First-principles data

formula	symmetry	system	theory	remark	result	expt.
Ge3 In2 Mg1 O10	No. 38	-	HSE06	-	calculated bandgap 2.4 eV	-
Co1 H1 O3 P1	No. 148	-	r2SCAN+U+rVV10	-	volumetric mass density 3.56 g/cc; ΔE vs. competing phases 41 meV/atom	-
Ga4 O7 Sr1	No. 15	-	a calculation of effective masses (r2SCAN on HSE06's structure, without spin-orbit coupling)	-	DOS effective mass of electrons mde 0.37 m₀; m*_DOS,h 6.82 m₀; direction-averaged hole mass 2.80 m₀; smallest vertical gap to the next band up among states near the conduction band edge 2.65 eV; smallest principal value of the conduction-band effective mass tensor 0.36 m₀; maximum directional electron effective mass 0.39 m₀	-
Ge1 Sc2 Se1	No. 129	-	r2SCAN	-	B0 79 GPa	-
As2 Ni4 Sc1(221) surface	No. 136	no spin	r2SCAN	-	surface energy per unit area 1.5 J/m2	-
MgSnN2	Fd-3m	-	r2SCAN+rVV10	-	formation enthalpy -0.5 eV per atom	-
Nb36 O37	No. 65	-	r2SCAN	-	B0 259 GPa	-
Al2 Li2 S3 Se1	No. 5	-	r2SCAN	-	net magnetization 0.0 Bohr magnetons per atom	-
Li2 Mg1 Se4 Si2 Te2	No. 1	-	r2SCAN	-	formation enthalpy -0.8 eV per atom	-
beta-lithium metagallate	-	-	r2SCAN+rVV10	-	V/N 11 Å^3/atom	volume = 10.75 Å³/atom (diffraction)
Al1 In1 Se3(11-20) surface	No. 169	against: water	HSE06, as a correction to r2SCAN+rVV10	about 0.4 eV less on a face of like energy	HSE06 ionization potential 6.46 eV; E_vac − EC (HSE06) 3.81 eV	-
B3 Hg1 Li1 O12 Si3(001) surface	No. 2	on: cation	r2SCAN	with the H2O split	H2O adsorption energy at a metal or metalloid cation site -1.01 eV; H2O adsorption energy minus NH3 adsorption energy on a metal/metalloid cation 0.39 eV	-
B2 Nb2 W1	No. 127	-	r2SCAN	-	net magnetization 0.0 Bohr magnetons per atom	-
Li13 Mg1 N14 Sc1 Zr6	No. 143	-	r2SCAN	-	B0 140 GPa	-
rutile hafnium(IV) oxide	-	-	r2SCAN+U	-	net magnetization 0.0 Bohr magnetons per atom	-
Fe2 Mn1 Sn1	No. 63	-	r2SCAN	-	V/N 15 Å^3/atom	-